DFT results

Formula, Space group, Case, Method, Result, measured
Ta2N3, P-4m2, -, derived from r2SCAN and from harmonic phonons (PBEsol), "volumetric heat capacity at 298 K (PBEsol, harmonic approximation) 2.85 MJ/(m³·K)", -
triclinic Ca3Ru(CN)4, "P-1, no. 2", -, DFT (LDA), formation energy -0.61 eV/atom, -
rhombohedral SmH2Cl, "R-3m, no. 166", -, DFT (r2SCAN), cell volume per atom 14.4 Å3/atom, -
CsBiF4, P21, -, rev-vdW-DF2, cell volume per atom 20.0 Å3/atom, -
hexagonal BaAlSi, "P63/mmc, no. 194", -, PBEsol with the coupling to phonons, linear specific heat coefficient 5.94 mJ/(mol K²), -
tetragonal CuTlIn2Ga, "P4/nmm, no. 129", non-spin-polarized, DFT (r2SCAN), calculated band gap Eg 0.00 eV, -
hexagonal InTaS2, "P63/mmc, no. 194", -, vdW-DF-cx, cell volume per atom 20.5 Å3/atom, -
orthorhombic Rb2AuP, "Cmcm, no. 63", -, HSE06 with spin-orbit coupling, offset of the lowest direct bandgap above the fundamental bandgap (HSE06 hybrid functional with spin–orbit interaction) 0.00 eV; spin–orbit lowering of the HSE06 gap Eg 0.07 eV, -
monoclinic Li2C2O4, "P21/c, no. 14", -, HSE06+D3, formation energy -1.69 eV/atom, "formation enthalpy -1375 kJ/mol, or -1.782 eV/atom (powder, 298.15 K, solution calorimetry)"
cubic RhBi2, "Pa-3, no. 205", -, DFT (r2SCAN), cell volume per atom 24.7 Å3/atom, RhBi2 (P21/c): volume 24.14 Å³/atom (diffraction)
rhombohedral ScBiSb2, "R-3m, no. 166", -, r2SCAN+rVV10, net spin moment 0.00 μB per atom, -
tetragonal LiCrO2, "P4/mmm, no. 123", -, r2SCAN+U, crystallographic density Dx 4.62 g/cm³; energy relative to competing phases 168 meV atom⁻¹, -
hexagonal YNbB4, "P6/mmm, no. 191", -, DFT (PBEsol), ρ(300 K) for 8 nm × 8 nm wire 21.1 uOhm cm, -
CsCl-type LuIr, -, -, DFT (r2SCAN), formation energy -1.01 eV/atom, "formation enthalpy -171 kJ/mol (298 K, high temperature calorimetry)"
SnCl2F2, Cmce, -, r2SCAN+rVV10, maximum zone-center phonon frequency without the nonanalytic correction 521 1/cm; position of the strongest Raman peak between 120 and 400 cm⁻¹ 361 1/cm; Raman scattering efficiency of the strongest peak in the 120–400 cm⁻¹ range 406.4 10⁻⁹ per cm and steradian; combined scattering efficiency of all Raman peaks from 120 to 400 cm⁻¹ (longitudinal optical phonons omitted) 426.8 10⁻⁹ per cm and steradian; integrated intensity of the strongest Raman peak between 120 and 400 cm⁻¹ relative to the whole spectrum 55 %, -
tetragonal LiSc2O3, "I41/amd, no. 141", -, DFT (r2SCAN), "smallest principal value of ħω_p 3.01 eV; total solar absorptance of a smooth, flat surface 38 %; LSPR quality factor −ε′/ε″ (λ = 633 nm) 2.18; optical reflectance for 633 nm light 67 %; visible light transmittance of a film 10 nm thick 89 %; 633 nm reflectivity contrast between light polarizations 11 points", -